{"compound": "anatase titanium dioxide", "space_group": "I41/amd", "system": "at a pressure of 5 GPa", "observed": "TiO2 (anatase, I41/amd) at ambient pressure: band gap 3.2 eV (bulk value)", "method": "GFN1-xTB (tight binding)", "computed band gap [eV]": 1.71}
{"compound": "trigonal zinc silicon nitride", "space_group": "P3m1", "system": "under biaxial strain of +2% in the (10-10) plane", "method": "PBE+D3(BJ)", "computed band gap [eV]": 0.66}
{"compound": "rock-salt InN", "space_group": "Fm-3m", "observed": "InN (hexagonal, P63mc): density 6.88 g/cm³ (298 K)", "method": "DFT (PBEsol)", "density [g/cm³]": 8.509, "mean distance to the nearest neighbour [Å]": 2.325, "lattice constant a [Å]": 4.650, "mean distance from the N site to its 6 nearest neighbours [Å]": 2.325}
{"compound": "trigonal Pt2Al3", "space_group": "P-3m1", "method": "MACE-MPA-0 (machine-learned potential)", "volume [Å³ per atom]": 16.2}
{"compound": "ZnSe", "space_group": "P63/mmc", "observed": "ZnSe (F-43m): shear modulus 29.1 GPa, Young's modulus 67 GPa (polycrystal, standard CVD); ZnSe (sphalerite, F-43m): Poisson's ratio 0.28 (CVD material)", "method": "DFT (PBEsol)", "shear modulus (Hill average) [GPa]": 11.71, "Young's modulus (Hill average) [GPa]": 33.54, "energy relative to the zinc blende structure [meV/atom]": 272.1, "Poisson's ratio (Hill average)": 0.432}
{"compound": "orthorhombic ordered In0.5Al0.5N", "space_group": "Pmc21", "system": "lattice parameters set to GaAlN2 values", "observed": "In0.5Al0.5N (alloy, wurtzite, P63mc): optical gap 2.56 eV (film, sputtered on sapphire, degenerate n-type 10^20-10^21 cm-3, Burstein-Moss shifted)", "method": "DFT (PBEsol)", "computed band gap [eV]": 2.07}
{"compound": "cubic Y3PbC", "space_group": "Pm-3m", "method": "rev-vdW-DF2", "density of states within about 0.2 eV of the Fermi level [states/eV per atom]": 0.455}
{"compound": "AlBNAs", "space_group": "R3m", "method": "PBE+rVV10L", "lowest optical phonon at the zone centre (negative if imaginary) [cm⁻¹]": 152.8}
{"compound": "β-silver iodide", "space_group": "P63mc", "method": "GFN1-xTB (tight binding)", "lowest optical phonon at the zone centre (negative if imaginary) [cm⁻¹]": 30.31}
{"compound": "matlockite-type BaFCl", "space_group": "P4/nmm", "observed": "volume 23.56 Å³/atom (diffraction)", "method": "PET-OMAD-S (machine-learned potential)", "volume [Å³ per atom]": 22.7}
{"compound": "rock-salt lead selenide", "observed": "band gap 0.28 eV (direct)", "method": "GW (G0W0@PBE)", "computed band gap [eV]": 0.56}
{"compound": "tetragonal TaCo2Al", "space_group": "P4/mmm", "method": "DFT (PBEsol)", "bulk modulus [GPa]": 217}
{"compound": "hexagonal ordered Mg0.5Zn0.5O", "space_group": "P-6m2", "method": "optB88-vdW", "volume [Å³ per atom]": 11.5}
{"compound": "trigonal LaMg2Ge2", "space_group": "P-3m1", "method": "DFT (PBEsol)", "elastic constant C33 [GPa]": 79.33, "elastic constant C44 [GPa]": 30.90, "Drude plasma energy (mean over directions) [eV]": 4.235, "Drude plasma energy (in the basal plane) [eV]": 4.226, "Drude plasma energy (along c) [eV]": 4.254, "resistivity times mean free path, ρλ (mean over directions) [10⁻¹⁶ Ω m²]": 15.55}
{"compound": "rhombohedral Ta2NbN3", "space_group": "R32", "method": "DFT (PBEsol)", "volume [Å³ per atom]": 10.7}
{"compound": "akimotoite (magnesium metasilicate)", "space_group": "R-3", "observed": "MgSiO3 (enstatite, Pbca): band gap 8.8 eV (300 K, normal-incidence specular reflectance)", "method": "HSEsol", "computed band gap [eV]": 7.95}